Computed values

Crystal; Symmetry; System; Functional; Remark; Result; experiment
ordered W0.75Mo0.25S2; Pmm2, #25; neutral tungsten vacancy defect (site 2 of 3), 24-atom simulation cell, with respect to the elemental phases; LDA; doubtful: it includes the strain energy of another functional's geometry; E_form 6.64 eV; -
ordered Sb2S0.5Se1.5Te; Cm, #8; -; SevenNet-0+D3(BJ) (machine-learned potential); -; enthalpy of formation -0.26 eV/atom; -
SnPb2CGe2; I-4m2; (100) surface, 8.3 Å film; PBE; doubtful; DOS within ~0.2 eV of EF 0.306 states/eV per atom; -
PbAuY; F-43m, #216; (110) slab, thickness t = 11.9 Å; PBE; doubtful: it includes the strain energy of another functional's geometry; surface formation energy 1.09 J/m2; -
ordered Ge0.5Si0.5O2; C2, #5; -; PBEsol; -; average electron effective mass 0.61 m_0; -
rock-salt ZrN; Fm-3m; (001) surface, 13.7 Å film; PBEsol; -; vacuum work function 2.35 eV; ZrN (Fm-3m): work function 3.9 eV
WSiC2; P6_3mc, #186; neutral carbon vacancy defect (next to 1 Si and 3 W), 32-atom simulation cell, with respect to the elemental phases; PBE; -; E_form -0.06 eV; -
orthorhombic lithium magnesium nitride; -; (001) slab, thickness t = 5.0 Å; PBEsol; -; theoretical Eg 0.00 eV; bulk LiMgN (alloy, Fm-3m): band gap 3.3 eV
NiMo; P4/nmm, #129; -; PBE; -; average volume per atom 13.4 Å³ per atom; -
LiIO3; P63; neutral I vacancy, 30-atom cell; PBE; -; "total spin magnetic moment of the cell 1 μ_B; maximum spin magnetic moment on a single atom 0.340 μ_B"; -
Ga2AlAs2P; I-4m2; neutral As-on-Al antisite, 30-atom cell; SCAN; doubtful; theoretical largest Eg near the Fermi energy 0.742 eV; -
Zr2Hf5N7; Immm, #71; substitutional tantalum on the hafnium site (site 3 of 3), doped with 20% tantalum; PBE; -; DOS within ~0.4 eV of EF 0.326 states/eV per atom; -